{"formula": "ZnMn₄S₂Te₃", "sg": "R3m", "case": "cell parameters taken from ZnCd₄S₂Te₃", "xc": "DFT (LDA)", "net magnetization [μ_B/atom]": 1.96}
{"formula": "Lu₃ScB₈", "sg": "P6/mmm", "xc": "MACE-MPA-0 (machine-learned potential)", "cell volume per atom [A^3/atom]": 10.8}
{"formula": "SrCaSn₂N₄", "sg": "P4mm", "xc": "DFT (r2SCAN)", "cell volume per atom [A^3/atom]": 16.2}
{"formula": "InAlN2", "sg": "R-3m", "xc": "hybrid DFT (HSE06)", "calculated band gap [eV]": 3.11, "experiment": "Al0.5In0.5N (alloy, wurtzite, P63mc): optical gap 2.56 eV (film, sputtered on sapphire, degenerate n-type 10^20-10^21 cm-3, Burstein-Moss shifted)"}
{"formula": "Pb2Sb2O7", "sg": "Imma", "xc": "TM", "cell volume per atom [A^3/atom]": 14.0, "experiment": "Pb2Sb2O7 (Fd-3m): volume 12.78 Å³/atom (diffraction)"}
{"formula": "TiNi2As2", "sg": "P-3m1", "xc": "vdW-DF-cx", "formation enthalpy [eV/atom]": -0.42}
{"formula": "InGa₄N₂As₃", "sg": "R3m", "case": "at a pressure of 6 GPa", "xc": "DFT-PBEsol", "cell volume per atom [A^3/atom]": 17.6}
{"formula": "Zn7S2Se2Te3", "sg": "R3m", "xc": "PET-OMat-S+D3(BJ) (machine-learned potential)", "bulk modulus K [GPa]": 57}
{"formula": "lonsdaleite Ge", "xc": "GFN1-xTB (tight binding)", "cell volume per atom [A^3/atom]": 24.3, "experiment": "Ge (Fd-3m): volume 22.64 Å³/atom (298 K, diffraction)"}
{"formula": "Pt₃Pd", "sg": "I4/mmm", "xc": "rMS-RPBEl", "D(E) averaged from about 0.2 eV below to about 0.2 eV above E_F [states/eV per atom]": 1.730, "avg. Fermi velocity v_F [10⁵ m/s]": 3.278}
{"formula": "TaZnPtNi", "sg": "I-4m2", "xc": "DFT-PBEsol", "electron-phonon resistivity at 300 K [uOhm cm]": 41.6}
{"formula": "Cs3Rb2AgSb2", "sg": "R-3m", "xc": "DFT (r2SCAN)", "calculated band gap [eV]": 1.38}